Calculated properties

Ag2GaBO4 (I-4), +0.75% biaxial strain in the (001) plane by MACE-MPA-0+D3(BJ) (machine-learned potential) (remark: without LO-TO splitting) -> top optical phonon 835 cm⁻¹
YMgLa2 (Fm-3m) by BLYP (remark: without LO-TO splitting) -> top optical phonon 159 cm⁻¹
stannite Cu2ZnSiTe4 (I-42m), at 6 GPa by DFT-r2SCAN (remark: without LO-TO splitting) -> top optical phonon 383 cm⁻¹
AuGeAs2 (C2/m), at a pressure of 20 GPa by DFT-HSE06 (remark: without LO-TO splitting) -> top optical phonon 259 cm⁻¹
Zr8In (I4/mmm) by PET-OMat-S (machine-learned potential) (remark: without LO-TO splitting) -> top optical phonon 180 cm⁻¹
CsCl-type RhIn by DFT-PBEsol (remark: without LO-TO splitting) -> top optical phonon 179 cm⁻¹
ZrRu6Si4 (P-6m2) by DFT-r2SCAN (remark: without LO-TO splitting) -> top optical phonon 419 cm⁻¹
RbCdAsF6 (P312) by DFT-PBEsol (remark: without LO-TO splitting) -> top optical phonon 437 cm⁻¹
CuAuIn2 (P4/mmm), at a pressure of 10 GPa by DFT-HSE06 (remark: without LO-TO splitting) -> top optical phonon 228 cm⁻¹
ScLaPt2Al2 (P-3m1), at a pressure of 8 GPa by DFT-r2SCAN (remark: without LO-TO splitting) -> top optical phonon 357 cm⁻¹
TiB3N4 (Pm) by PET-MAD-S 1.6 (machine-learned potential) (remark: without LO-TO splitting) -> top optical phonon 1263 cm⁻¹
Al2BiSbTe4 (P2/m), at a pressure of 2 GPa by DFT-PBEsol (remark: without LO-TO splitting) -> top optical phonon 265 cm⁻¹
Ta2V3Mn (R-3m), at the lattice parameters of Zr2V3Mn by DFT-PBEsol (remark: without LO-TO splitting) -> top optical phonon 363 cm⁻¹
Zn6SSe4Te (P3m1) by PET-MAD-S 1.6 (machine-learned potential) (remark: without LO-TO splitting) -> top optical phonon 314 cm⁻¹
Hf2ZnN (R-3m), biaxial ε_∥ = +1.2%, (0001) plane by DFT-PBEsol (remark: without LO-TO splitting) -> top optical phonon 532 cm⁻¹
KNbTe2 (P-6m2) by PET-OMat-S (machine-learned potential) (remark: without LO-TO splitting) -> top optical phonon 249 cm⁻¹
Rh2CuTi3 (Cmmm) by DFT-HSE06 (remark: without LO-TO splitting) -> top optical phonon 277 cm⁻¹
FeCoNi2 (P4/mmm), biaxial ε_∥ = -1%, (001) plane by DFT-r2SCAN (remark: without LO-TO splitting) -> top optical phonon 303 cm⁻¹
Sr2PtH4 (I4/mmm), biaxial ε_∥ = +2%, (001) plane by SevenNet-l3i5 (machine-learned potential) (remark: without LO-TO splitting) -> top optical phonon 2084 cm⁻¹
ZnPbSn2P3Sb (P1) by GAM (remark: without LO-TO splitting) -> top optical phonon 316 cm⁻¹
RbLiSnCl6 (P312), biaxial ε_∥ = -1.6%, (0001) plane by DFT-HSE06 (remark: without LO-TO splitting) -> top optical phonon 326 cm⁻¹
SnSi4 (R-3m) by DFT-PBEsol (remark: without LO-TO splitting) -> top optical phonon 483 cm⁻¹
LuRu3B (Pm-3m), at the lattice parameters of HfRu3B by DFT-r2SCAN (remark: without LO-TO splitting) -> top optical phonon 608 cm⁻¹
Fr5CuO2Te (P4/mmm), biaxial ε_∥ = -1%, (110) plane by DFT-PBEsol (remark: without LO-TO splitting) -> top optical phonon 610 cm⁻¹
BaSr5Si2O10 (Fmm2), biaxial ε_∥ = -2.4%, (001) plane by DFT-PBEsol (remark: without LO-TO splitting) -> top optical phonon 930 cm⁻¹
Sr2Fe2OS2H2 (I4/mmm), at the lattice parameters of Sr2Fe2OS2F2 by DFT-r2SCAN (remark: without LO-TO splitting) -> top optical phonon 942 cm⁻¹
BS (Fmm2), at the lattice parameters of BSe by r²SCAN+D3(BJ) (remark: without LO-TO splitting) -> top optical phonon 975 cm⁻¹ [expt.: unstrained BS (rhombohedral layered r-BS, R-3m): highest zone-centre phonon = 1041 cm⁻¹ (powder, Raman scattering)]
ScCdAg2 (P4mm) by DFT-PBEsol (remark: without LO-TO splitting) -> top optical phonon 189 cm⁻¹
Ruddlesden-Popper K3Zn2F7 by DFT-PBEsol (remark: without LO-TO splitting) -> top optical phonon 426 cm⁻¹
Cu2HgBrCl2I (P1), +0.8% biaxial strain in the (001) plane by DFT-r2SCAN (remark: without LO-TO splitting) -> top optical phonon 241 cm⁻¹
β-ZrSi (Cmcm), biaxial ε_∥ = +3%, (010) plane by DFT-HSE06 (remark: without LO-TO splitting) -> top optical phonon 354 cm⁻¹
In5PBi2Sb2 (R3m), at the lattice parameters of Ga5PBi2Sb2 by MACE-MPA-0 (machine-learned potential) (remark: without LO-TO splitting) -> top optical phonon 344 cm⁻¹